First-principles data

At the PBEsol level, Al$_2$Mn$_6$Pt [P$\bar{6}$2m] (P = 5 GPa) (remark: doubtful) shows a volume change of -1.983 %.
According to PBEsol, hexagonal diamond silicon [P6$_3$/mmc] (+1% uniaxial strain parallel to [1$\bar{1}$00]) has a volume of 20.2 Å³ per atom. When unstrained Si (Fd-3m) is measured, the volume is 20.02 Å³/atom (298 K, diffraction).
At the PBE level, SnGeSi2O8 [P1] (+1% biaxial strain in the (001) plane, other dimensions held) shows a strain energy per atom of -0.040 meV/atom and a mean biaxial stress (tension positive) of 0.304 GPa.
At the PBE+D3(BJ) level, Ga2NP [P3m1] shows a volume of 14.7 Å³ per atom.
According to r2SCAN, AlNO4 [P3121] (remark: doubtful) has a hole eff. mass (directional harmonic avg.) of 6.830 m0.
At the TPSS level, NiPtSi$_2$ [Pmn2$_1$] (remark: doubtful: it includes the strain energy of another functional's geometry) shows a formation energy from the elements of -0.56 eV per atom.
At the r2SCAN level, Cd3O2Se [P-3m1] shows a volume of 16.1 Å³ per atom.
At the PBE level, Ir$_2$NiPtSi$_4$ [Pm] shows a smallest first-neighbour distance of silicon of 2.366 Å and a longest center-to-vertex distance in the Si coordination polyhedron of 2.815 Å.
At the PBEsol+U level, SrPbRu2O6 [Fm-3m] (on the lattice of SrCaRu2O6) shows a near-Fermi-level density of states (DOS, window half-width ≈ 0.2 eV) of 0.507 states/eV per atom, a degree of spin polarisation around E$_F$ of 14.69 % and a largest local magnetic moment (spin contribution) of 1.156 Bohr magnetons.
According to PBEsol, LaO$_6$V$_2$Y [P$\bar{3}$m1] (AFM stacking of FM (0001) layers) has a mass per unit volume of 5.456 g/cm^3 and a mean nearest-neighbor separation of 2.031 Å.
According to PBE+U, Er2V2O7 [Fd-3m] has a volume of 11.6 Å³ per atom.
At the PET-OMAD-S (machine-learned potential) level, delta′-niobium nitride (P = 15 GPa) shows a volume of 10.0 Å³ per atom. When NbN (P63/mmc) at ambient pressure is measured, the volume is 10.55 Å³/atom (diffraction).
At the rev-vdW-DF2 level, NbSe$_4$W [P$\bar{3}$m1] shows a formation energy from the elements of -0.70 eV per atom.
According to optB88-vdW, La$_3$N$_3$O$_4$Si$_2$ [Immm] has a calculated lowest direct band-gap energy E$_{dir}$ of 1.538 eV.
According to MACE-MPA-0 (machine-learned potential), Si$_2$TaTi [P$\bar{6}$m2] (+2.4% uniaxial strain parallel to [001]) has a volume of 15.5 Å³ per atom.
At the MACE-MPA-0 (machine-learned potential) level, NiPtSi [F$\bar{4}$3m] (P = 2.5 GPa) shows a minimum optical phonon frequency ω$_{min}$ at the Γ point (imaginary modes negative) of 145.2 cm⁻¹.